Task: estimate the DFT-r2SCAN result for tetragonal RuIn₃ (space group P4₂/mnm) (+1.6% uniaxial strain along [110]).
Answer: strain-induced change in total energy 2.377 meV atom⁻¹ and uniaxial normal stress (compression negative) 2.096 GPa

Task: estimate the DFT-PBEsol result for monoclinic YScAu₄ (space group C2/m).
Answer: ρ_calc 13.40 g/cc, nearest-neighbor distance averaged over all atoms 2.888 Å, lattice parameter along the a axis 9.501 Å, cell parameter along the b axis 3.593 Å, unit-cell parameter c 7.213 Å and lattice parameter β (conventional cell) 111.9 degrees

Q: What does DFT-r2SCAN give for MnFeNiGa (space group F-43m)?
A: The lattice parameter along the a axis is 5.718 Å, the ρ_calc is 8.498 g/cc, the nearest-neighbor distance averaged over all atoms is 2.476 Å, the shortest bond length from Mn to its first coordination sphere is 2.476 Å and the longest Mn bond length in the first coordination shell is 2.476 Å.
Experimentally, it has a = 5.799 Å (powder X-ray diffraction).

Task: estimate the DFT-PBEsol result for Be2GeTiP4 (space group I-4).
Answer: ΔE_f -0.3 eV per atom

Task: estimate the r2SCAN+SOC result for hexagonal MoPt₅ (space group P6̄2m).
Answer: ΔE_f -0.2 eV per atom

Task: estimate the DFT-r2SCAN result for rhombohedral HgMg₂S₂Se (space group R3m).
Answer: volume 25 A^3/atom

Task: estimate the DFT-PBEsol result for YRuGa (space group P-6m2).
Answer: B_0 115 GPa

Q: What does DFT-PBEsol give for orthorhombic Mg₂CdPt₃Zn₂ (space group Immm)?
A: The electronic density of states near the Fermi level (within about 0.2 eV) is 0.265 states/eV per atom, the G_H is 57.68 GPa, the isotropic Young's modulus in the Voigt–Reuss–Hill (VRH) scheme is 151.7 GPa, the VRH Poisson's ratio is 0.315, the polycrystalline longitudinal sound velocity is 4.243 km s⁻¹ and the transverse elastic wave velocity in the polycrystal is 2.204 km s⁻¹.

Q: What does PET-MAD-S 1.6+D3(BJ) (machine-learned potential) give for monoclinic Rb₂HfCl₂Br₄ (space group C2/m)?
A: The ΔE_f is -2.2 eV per atom.

Q: What does MS2 give for tetragonal Rb₂SrSnTe₄ (space group I4̄2m)?
A: The calculated E_g is 1.6 eV.

Task: estimate the r2SCAN+rVV10 result for rhombohedral SnSb₂Te₄ (space group R3̄m).
Answer: lattice parameter along the a axis 4.337 Å, unit-cell parameter c 41.87 Å, ρ_calc 6.373 g/cc and nearest-neighbor distance averaged over all atoms 3.059 Å
In experiments on SnSb2Te4 (R-3m), a = 4.31, c = 41.7 Å (hR7, electron diffraction) and the density is 6.493 g/cm³ (trigonal, calculated from lattice parameters).

Q: What does DFT-HSE06 give for rhombohedral gadolinium orthoaluminate (space group R3̄c)?
A: The total magnetic moment per atom is 1.4 μ_B/atom.

Q: What does DFT-r2SCAN give for Rh7Ga (space group Fm-3m) (+2.4% uniaxial strain along [001]) (remark: without LO-TO splitting)?
A: The ω_max(Γ) is 259 cm-1.

Task: estimate the B1WC result for K2HgGeSe4 (space group I-42m).
Answer: calculated minimum direct band gap 2.655 eV

Q: What does WC give for tetragonal NaAg₃Cl₃Br (space group P4/mmm)?
A: The hole effective mass (harmonic mean over directions) is 0.566 m_e.

Q: What does DFT-PBEsol give for PbSnSSe (space group R3m) (-3% biaxial strain in the (0001) plane)?
A: The strain-induced change in total energy is 12.28 meV atom⁻¹ and the average of the two in-plane principal stresses (tension taken as positive) is -2.469 GPa.

Q: What does LAK give for Nb6RhPt (space group Pm-3)?
A: The ΔE_f is -0.4 eV per atom.

Q: What does r2SCAN+D3(BJ) give for tetragonal copper zinc tin selenide (space group I4̄2m) (+2% biaxial strain in the (110) plane)?
A: The volume is 23 A^3/atom.
Experiment gives unstrained Cu2ZnSnSe4 (I-42m) a volume of 22.93 Å³/atom (diffraction).

Task: estimate the RS-DDH result for orthorhombic indium(II) sulfide (space group Pnnm) (+0.5% biaxial strain in the (100) plane).
Answer: calculated minimum direct band gap 2.439 eV
When unstrained InS (orthorhombic, Pnnm) is measured, the smallest direct gap is 2.58 eV (single crystal, 10 K, optical absorption).

Task: estimate the DFT-r2SCAN result for Ba2Rh2Zn (space group R-3m) (remark: without LO-TO splitting).
Answer: ω_max(Γ) 207 cm-1

Q: What does r2SCAN+SOC give for Hf5Cd (space group P4/mmm) (+1% uniaxial strain along [100])?
A: The volume is 22 A^3/atom.

Q: What does DFT-HSE06 give for CsCl-type VRu (+3% biaxial strain in the (110) plane)?
A: The electronic density of states near the Fermi level (within about 0.2 eV) is 1.085 states/eV per atom, the ⟨v_F⟩ is 4.258 10⁵ m/s, the strain-induced change in total energy is 17.50 meV atom⁻¹ and the average of the two in-plane principal stresses (tension taken as positive) is 8.461 GPa.

Task: estimate the DFT-PBEsol result for trigonal Pb₄Si₃C (space group P3m1).
Answer: softest optical mode frequency at q = 0 (negative if unstable) 25.42 cm-1

Q: What does DFT-PBEsol give for orthorhombic KLaGe₂O₆ (space group Imm2) (remark: doubtful)?
A: The static k value is 31.